| formula | space group | system | measured | theory | result |
|---|---|---|---|---|---|
| ZrTi3S8 | C222 | (001) biaxial strain, ε_∥ = -1.5%, ε_⊥ = 0 | - | GGA-PBE | density of states within about 0.4 eV of the Fermi energy 0.228 states/eV per atom; strain-induced change in total energy 3.859 meV per atom; ⟨σ_∥⟩ (tension positive) -1.753 GPa |
| ScAlO3 | R3c | -2.4% uniaxial strain along [0001] | unstrained ScAlO3 (Pnma): volume 9.30 Å³/atom (283 K, diffraction) | GGA-PBEsol | mean atomic volume 9.6 Å³ per atom |
| Cu3Hg3P4 | P-43m | - | - | GGA-PBEsol | mean atomic volume 18.7 Å³ per atom |
| SnSi3Ge4 | Amm2 | +2.4% isotropic strain within the (010) plane | - | HSE06 | calculated minimum direct band gap 0.309 eV |
| Bi2Se3 | Pnma | (010) biaxial strain, ε_∥ = -4.5%, ε_⊥ = 0 | unstrained Bi2Se3 (rhombohedral tetradymite, R-3m): band gap 0.22 eV (10 K, luminescence) | LDA | calculated energy band gap 0.62 eV |
| w-AlN | - | using the GaN cell parameters | unstrained AlN (wurtzite, P63mc): band gap 6.2 eV (300 K, direct) | PBE+D3(BJ) | calculated minimum direct band gap 3.645 eV |
| Ge4SSe3 | Pm | at 1 gigapascals | - | rev-vdW-DF2 | mean atomic volume 22.1 Å³ per atom |
| AlLuO3 | P-3m1 | - | - | GGA-PBEsol | mean atomic volume 10.5 Å³ per atom |